Calculated properties

Calculations on LiFePO₄ (lithium iron phosphate) (space group #62) with PBE+D3 (remark: D3 may have made this false) yield a V/N of 10 Å³/atom. In experiments on LiFePO4 (Pnma), the volume is 10.40 Å³/atom (293 K, diffraction). Calculations on perovskite potassium nickel trifluoride with r²SCAN+D3 yield a V/N of 13 Å³/atom. Calculations on L21 Co₂FeSi with r²SCAN+D3 yield a V/N of 11 Å³/atom. With PBE, we obtain for antifluorite lithium telluride a V/N of 23 Å³/atom. When it is measured, the volume is 22.93 Å³/atom (diffraction). Calculations on paramelaconite (Cu₄O₃) with r2SCAN yield a V/N of 12 Å³/atom. In experiments on Cu4O3 (I41/amd), the volume is 12.09 Å³/atom (diffraction). Calculations on Na3AlF6 (space group P21/c) with OFR2 yield a V/N of 12 Å³/atom. In experiments on it, the volume is 11.72 Å³/atom (diffraction). With PBEsol, we obtain for Nd₄InSbS₉ (space group #96) a V/N of 23 Å³/atom. Measurements on Nd4InSbS9 (P43212) find a volume of 23.53 Å³/atom (293 K, diffraction). Calculations on α-ThSi2-type lanthanum disilicide (space group #141) with rVV10 yield a V/N of 22 Å³/atom.